Calculated properties

Q: What does r2SCAN give for cubic Ag₃B₇O₁₃Cl [F-43c]?
A: The maximum on-site magnetic moment is 0.50 μB, the magnetic polarization J is 0.00 T and the energy by which FM order is favored over the best competing order is -29 meV per magnetic atom.

Q: What does r²SCAN+rVV10 give for CuMnOSe [Pmmn] (remark: the magnetic order is undecided)?
A: The maximum on-site magnetic moment is 3.52 μB, the magnetic polarization J is 0.00 T, the magnitude of the spin polarisation P at the Fermi energy is 0.00 % and the energy by which FM order is favored over the best competing order is -3 meV per magnetic atom.

Q: What does r2SCAN give for orthorhombic Sr₂Mn₂AsP₂H [Cmcm]?
A: The maximum on-site magnetic moment is 3.93 μB, the magnetic polarization J is 0.00 T and the energy by which FM order is favored over the best competing order is -339 meV per magnetic atom.

Task: estimate the r2SCAN result for Mn3PdSi [P212121].
Answer: maximum on-site magnetic moment 3.83 μB, magnetic polarization J 0.00 T, magnitude of the spin polarisation P at the Fermi energy 0.00 % and energy by which FM order is favored over the best competing order -17 meV per magnetic atom

Task: estimate the r²SCAN+U result for trigonal Na₈ZnMn₂O₃F₈ [P3m1].
Answer: maximum on-site magnetic moment 3.99 μB, magnetic polarization J 0.00 T and energy by which FM order is favored over the best competing order -124 meV per magnetic atom

Q: What does r²SCAN+U+rVV10 give for rhombohedral ZnMn₂UO₆ [R3]?
A: The maximum on-site magnetic moment is 4.11 μB, the magnetic polarization J is 0.00 T and the energy by which FM order is favored over the best competing order is -27 meV per magnetic atom.

Task: estimate the r2SCAN result for tetragonal Fe₅SiB₂ [I4/mcm].
Answer: maximum on-site magnetic moment 2.57 μB, magnetic polarization J 1.66 T, magnitude of the spin polarisation P at the Fermi energy 38 % and energy by which FM order is favored over the best competing order 32 meV per magnetic atom
Measurements on Fe5SiB2 (I4/mcm) find a net moment of 1.13 μB/atom (at 5 K, from the magnetisation in 5 T, on a polycrystal).

Task: estimate the r2SCAN result for orthorhombic Mn₆CoGe [Amm2].
Answer: maximum on-site magnetic moment 3.70 μB, magnetic polarization J 0.90 T, magnitude of the spin polarisation P at the Fermi energy 3 % and energy by which FM order is favored over the best competing order -104 meV per magnetic atom

Q: What does r2SCAN give for trigonal KTiTe₂ [P-3m1] (remark: the magnetic order is undecided)?
A: The maximum on-site magnetic moment is 0.93 μB and the magnetic polarization J is 0.10 T.

Task: estimate the r2SCAN result for orthorhombic GaTiN₂ [Pnma] (remark: the magnetic order is undecided).
Answer: maximum on-site magnetic moment 0.37 μB, magnetic polarization J 0.00 T, magnitude of the spin polarisation P at the Fermi energy 0.00 % and energy by which FM order is favored over the best competing order -1 meV per magnetic atom

Q: What does r2SCAN give for orthorhombic CsFeMoO₅ [Cmc2₁]?
A: The maximum on-site magnetic moment is 3.49 μB, the magnetic polarization J is 0.00 T and the energy by which FM order is favored over the best competing order is -334.1 meV per magnetic atom.

Task: estimate the r2SCAN result for LiYFe2Te4 [P2/m].
Answer: maximum on-site magnetic moment 3.44 μB, magnetic polarization J 0.00 T and energy by which FM order is favored over the best competing order -35.3 meV per magnetic atom

Task: estimate the r²SCAN+rVV10 result for MnRu2Se5 [Pca21].
Answer: maximum on-site magnetic moment 4.14 μB, magnetic polarization J 0.00 T and energy by which FM order is favored over the best competing order -206 meV per magnetic atom

Q: What does r²SCAN+rVV10 give for monoclinic Fe₂AuAs [P2₁/m] (remark: the magnetic order is undecided)?
A: The maximum on-site magnetic moment is 2.94 μB, the magnetic polarization J is 1.08 T and the magnitude of the spin polarisation P at the Fermi energy is 24 %.

Task: estimate the r²SCAN+U result for trigonal ZnCoO₂ [P3m1].
Answer: maximum on-site magnetic moment 2.46 μB and energy by which FM order is favored over the best competing order -51 meV per magnetic atom

Q: What does r2SCAN give for monoclinic Ba₄CoFeN₄ [P2₁/m]?
A: The maximum on-site magnetic moment is 1.62 μB and the magnetic polarization J is 0.00 T.

Q: What does r²SCAN+rVV10 give for Bi2MnHfS6 [Pbcn]?
A: The maximum on-site magnetic moment is 4.28 μB, the magnetic polarization J is 0.00 T and the energy by which FM order is favored over the best competing order is -7 meV per magnetic atom.

Q: What does r2SCAN give for tetragonal MnFeCo₂ [P4/mmm]?
A: The maximum on-site magnetic moment is 3.12 μB, the magnetic polarization J is 2.30 T, the magnitude of the spin polarisation P at the Fermi energy is 46 % and the energy by which FM order is favored over the best competing order is 191 meV per magnetic atom.

Task: estimate the r2SCAN result for face-centered cubic Gd.
Answer: maximum on-site magnetic moment 7.64 μB, magnetic polarization J 0.00 T, magnitude of the spin polarisation P at the Fermi energy 0.00 % and energy by which FM order is favored over the best competing order -4.3 meV per magnetic atom
Experimentally, Gd (hcp, P63/mmc) has a saturation magnetisation of 2.589 T. Experimentally, Gd (phase not stated) has an ordered moment of 7 μB (for Gd, 4.2 K, neutron diffraction).

Task: estimate the r2SCAN result for monoclinic CuF₂ [P2₁/c].
Answer: maximum on-site magnetic moment 0.74 μB, magnetic polarization J 0.00 T and energy by which FM order is favored over the best competing order -26.9 meV per magnetic atom
In the lab, CuF2 (P21/c) shows an ordered moment of 0.75 μB (monoclinic distorted rutile, for Cu, neutron powder diffraction).

Q: What does r2SCAN give for monoclinic UNb₃ [P2/m] (remark: the magnetic order is undecided)?
A: The maximum on-site magnetic moment is 0.37 μB, the magnetic polarization J is 0.03 T, the magnitude of the spin polarisation P at the Fermi energy is 5 % and the energy by which FM order is favored over the best competing order is 0.0 meV per magnetic atom.

Q: What does r²SCAN+rVV10 give for orthorhombic Ti₂V₃P₅ [C222₁]?
A: The maximum on-site magnetic moment is 1.39 μB, the magnetic polarization J is 0.00 T and the magnitude of the spin polarisation P at the Fermi energy is 0.00 %.

Q: What does r2SCAN give for tetragonal TiCo₃ [I4/mmm]?
A: The maximum on-site magnetic moment is 1.61 μB, the magnetic polarization J is 0.91 T and the magnitude of the spin polarisation P at the Fermi energy is 65 %.

Task: estimate the r2SCAN result for CuGe2O5 [P1].
Answer: maximum on-site magnetic moment 0.59 μB, magnetic polarization J 0.00 T and energy by which FM order is favored over the best competing order -42 meV per magnetic atom